SevenNet-0 (machine-learned potential) run on Ge4Te3Se (Pm-3m) finished: min. optical phonon freq. at Γ (imag. as negative) = -116.5 1/cm
MACE-MPA-0+D3(BJ) (machine-learned potential) run on Cd4HgTe5 (Cm) finished: polycrystalline shear modulus in the Voigt-Reuss-Hill approximation = 11.11 GPa, Young's modulus (Voigt–Reuss–Hill average) = 30.40 GPa
PET-OMAD-S (machine-learned potential) run on Sn3C3Si2 (P3m1) (remark: doubtful: it relaxed to a cell whose proportions differ from the given one's by over 8%) finished: E_form = 0.56 eV atom⁻¹
PET-OMAD-S (machine-learned potential) run on AuCu9Ga2 (P3m1) finished: V/N = 12.6 Å^3/atom
LDA run on rock-salt MgO finished: V/N = 9.1 Å^3/atom [experiment: volume = 9.44 Å³/atom (diffraction)]
PBE run on Sr2InTaO6 (P4/mmm) finished: E_form = -2.57 eV atom⁻¹
PBE run on LuGaO3 (P63/mmc), [0001]–[11-20] shear strain: +2.25% finished: mean NN distance = 2.009 Å, shortest O nearest-neighbour distance = 1.931 Å, largest O–ligand distance in the first coordination shell = 2.010 Å
PBE0@PBE run on Ga3Al5As8 (P3m1) finished: computed minimum direct energy gap = 2.318 eV
GLLB-SC run on ordered Ge1.5Si1.5N4 (Imm2), (001) biaxial strain, ε = -1% finished: electron band mass = 0.38 m₀
PBEsol run on Mg4SSe2Te (P3m1) finished: hole effective mass (harmonic mean over directions) = 0.489 m₀
RPBE run on rock-salt AlP (Fm-3m) finished: DOS near EF (about ±0.2 eV) = 0.343 states/eV per atom, ⟨vF⟩ = 6.300 10⁵ m/s, polycrystalline shear modulus in the Voigt-Reuss-Hill approximation = 51.23 GPa, Young's modulus (Voigt–Reuss–Hill average) = 131.0 GPa, second-order elastic constant C11 = 185.4 GPa, second-order elastic constant C12 = 55.40 GPa
WC run on K4LiF5 (R-3m) finished: electron band mass = 0.56 m₀
CHGNet 0.3.0+D3(BJ) (machine-learned potential) run on ordered InTe0.5Se0.5 (R3m) (remark: doubtful: it relaxed to a cell whose proportions differ from the given one's by over 8%; without LO-TO splitting) finished: highest optical phonon frequency at Γ = 169 1/cm
PBEsol run on Ba2TiSnO6 (Amm2), [001] axis strained uniaxially by +0.8% (remark: doubtful) finished: hole effective mass (harmonic mean over directions) = 1.082 m₀
WC run on Cu (Fm-3m) finished: DOS near EF (about ±0.2 eV) = 0.297 states/eV per atom, ⟨vF⟩ = 10.91 10⁵ m/s
PBEsol run on Co2AgCu2 (C2/m), [001] axis strained uniaxially by -1% finished: V/N = 12.1 Å^3/atom
LDA run on CaPbZr2O6 (Pmm2) (remark: doubtful) finished: hole effective mass (harmonic mean over directions) = 2.507 m₀
LDA run on ordered Ge0.75Sn0.25 (P-6m2) finished: calculated density = 6.995 g/cm³, mean NN distance = 2.906 Å, unit cell dimension a = 3.106 Å, lattice constant c = 9.564 Å, Ge-site bond length averaged over the 12 nearest neighbours = 3.023 Å
r2SCAN run on orthorhombic tridymite (SiO2) (C2221), (001) biaxial strain, ε = -1% finished: V/N = 14.6 Å^3/atom [experiment: unstrained SiO2 (C2221): volume = 15.08 Å³/atom (diffraction)]
PBEsol run on AlNbAs2Br2, 2D sheet, in-plane strain: -0.8%, biaxial finished: strain energy per atom = 0.908 meV/atom, avg. in-plane σ2D (tension > 0) = -0.381 N/m
PBEsol run on CuAu2AgSn4 (P2/m) finished: calculated density = 10.07 g/cm³, mean NN distance = 2.729 Å, unit cell dimension a = 5.417 Å, b-axis lattice constant = 4.273 Å, lattice constant c = 7.407 Å, β angle of the conventional unit cell = 90.35 degrees
rSCAN run on high-temperature tetragonal NbPO5, initial space group P4/nmm (remark: doubtful: it includes the strain energy of another functional's geometry) finished: E_form = -2.76 eV atom⁻¹
PET-OMat-S (machine-learned potential) run on ordered RuGe0.25Si0.75 (R3), (0001) biaxial strain, ε = -4.5% finished: strain energy per atom = 69.66 meV/atom, mean in-plane stress σ∥ (positive = tensile) = -18.96 GPa
PBE run on LaFe5Sn (P63/mmc) finished: net spin moment = 1.49 μB per atom